Computed values

Formula; Space group; System; Method; Remark; Calculated E_gap [eV]; experiment
Al4B3P3As4; R3m; -; r²SCAN; -; 0.79; -
TaSe₂; Fmm2; -; r²SCAN; -; 0.00; TaSe2 (2H, P63/mmc): band gap = 0 eV (a metal, no gap)
MgCdHg₂Se₄; P3m1; -1% equibiaxial strain in (0001); SOGGA; -; 0.00; -
α-B; R3̄m; +1.6% [112̄0] uniaxial strain; HSE06; -; 2.14; unstrained B (phase not stated): band gap = 1.55 eV (298 K)
Au₈Li; I4/mmm; using the Pt₈Li cell parameters; HISS; -; 0.00; -
WSe₂; P6̄m2; pressure: 8 GPa; GFN1-xTB (tight binding); -; 1.20; WSe2 (P-6m2): optical gap = 1.74 eV (film, 1 layer, 12 K, micro-photoluminescence)
SnTeS4; P-1; +0.5% biaxial strain in the (100) plane; HSE06+D3(BJ); -; 1.48; -
ScAu₆Zn; Cm; -; HSE12s; -; 0.00; -
Hf5Ga4; P63/mcm; on the lattice of Hf5Al4; vdW-DF3-opt2; -; 0.00; -
AuAsTe; C2/c; -; PBEsol; doubtful: it relaxed to a cell whose proportions differ from the given one's by over 8%; 0.04; -
InSnCrH6; P-6m2; -; HSE06; -; 0.00; -
YMnFeGe₂; I4̄m2; biaxially strained by +1.5% in the (001) plane, cell otherwise fixed; HISS; -; 0.00; -